Simulation summary

Calculations on ordered MoS0.5Se1.5 in P-3m1, #164 with PBE+D3(BJ) (remark: without LO-TO splitting) yield a highest optical phonon frequency at Γ of 433 cm-1.

Calculations on InScO3 in Cm with GGA-PBEsol yield a mean first-shell distance ⟨R⟩ for the Sc site of 2.110 Å.

Calculations on Sn2Si4C3Ge3 in P3m1 (+1.6% uniaxial strain along [1-100]) with rev-vdW-DF2 yield a mean density of states in a window of roughly ±0.4 eV centred on EF of 0.174 states/eV per atom, a strain-induced change in total energy of 2.138 meV per atom and a σ_uniaxial (tensile > 0) of 2.381 GPa.

With PET-OMat-S (machine-learned potential), we obtain for Hf3Ni2Si3 in Cmcm (+1% biaxial strain in the (001) plane) a strain-induced change in total energy of 2.928 meV per atom and a mean biaxial stress (tension positive) of 3.022 GPa.

Calculations on ordered Mg0.5Zn0.5O in P4/mmm, #123 (+3% biaxial strain in the (001) plane, other dimensions held) with GW (G₀W₀@PBE) yield a calculated energy gap of 2.39 eV. Measurements on Mg0.5Zn0.5O (alloy) find a band gap of 4.5 eV (film).

Calculations on Ga3N4Sb in Cm, #8 with GGA-PBEsol yield a formation energy of -0.09 eV atom⁻¹.

With PBE+D3(BJ), we obtain for InTe in R3m a formation energy of -0.27 eV atom⁻¹. In the lab, InTe (I4/mcm) shows a formation enthalpy of -17.2 kcal/mol, or -0.373 eV/atom (298 K).

With PET-OMat-S (machine-learned potential), we obtain for CsCl-type AgY an incompressibility of 64 GPa. As measured, AgY (Pm-3m) has a bulk modulus of 70.1 GPa (single crystal, from measured single-crystal elastic constants).

Calculations on ordered Sc0.5Ga0.5N in R-3m, #166 with r²SCAN yield a calculated energy gap of 1.85 eV.

With GGA-PBE, we obtain for PdSeO4 (palladium(II) selenate) in C2/c, #15 (+2.4% shear strain between [100] and [010]) an electron band mass of 2.16 m_0.

Calculations on ordered Sn0.25Ge0.25Si0.5O2 in P2/m, #10 with PBE0@PBE yield a calculated energy gap of 4.63 eV.

Calculations on AsAuClSc in P3m1, #156 with rev-vdW-DF2 yield a mean atomic volume of 25.0 A^3/atom.